First-principles data

| Crystal | Space group | System | Functional | Calculated E_gap [eV] | expt. |
|---|---|---|---|---|---|
| Ru₃Nb₂Mg | P4/mmm, tetragonal | - | HSE06 | 0.00 | - |
| hexagonal ZnTe | P6₃mc, hexagonal | (11-20)-plane biaxial strain: +1% | HSE06 | 2.05 | ZnTe (P63mc): band gap 2.3 eV (nanostructure, micro-photoluminescence of single nanowires at room temperature) |
| K₂SrS₂ | P-3m1, trigonal | - | DD-r2SCANH | 4.57 | - |
| Zr2NbC2 | C2/c | on the lattice of Ta2NbC2 | HISS | 0.00 | - |
| Al₄W₃Nb | Pm, monoclinic | at the lattice parameters of Ti₃NbAl₄ | HSE12+SOC | 0.00 | - |
| In₂AgBaGe | Imm2, orthorhombic | - | HSE12s | 0.00 | - |
| InHfY₂N | P4/mmm, tetragonal | - | HSE06 | 0.00 | - |
| AlGa₂Ir₃ | P4/mmm, tetragonal | - | r2SCAN-L | 0.00 | - |
| AgSnSr₂N | P4/mmm, tetragonal | - | HSE03 | 0.00 | - |
| rock-salt SrSe | - | - | GW (G0W0 from LDA) | 3.20 | optical gap 3.73 eV (NaCl type, 300 K, absorption edge) |
| CrCuO₂ | Cmcm, orthorhombic | under an applied pressure of 1.5 GPa | DD-r2SCANH | 2.90 | CrCuO2 (R-3m) at ambient pressure: band gap 3.2 eV |
| HfTi₄ZrN₆ | P3m1, trigonal | - | HSE06 | 0.00 | - |
| CdZnGeSiAs₄ | I-4, tetragonal | - | LDA | 0.00 | - |
| orthorhombic perovskite TiBaO₃ | - | under +4.5% shear between [010] and [001] | PBEsol | 1.86 | TiBaO3 (P4mm): band gap 3.3 eV (n-type) |
| AgTi₆Sb₂ | P-62m, hexagonal | - | PBEsol | 0.00 | - |
| V2Pd3 | I4/mmm | - | PBEsol+SOC | 0.00 | - |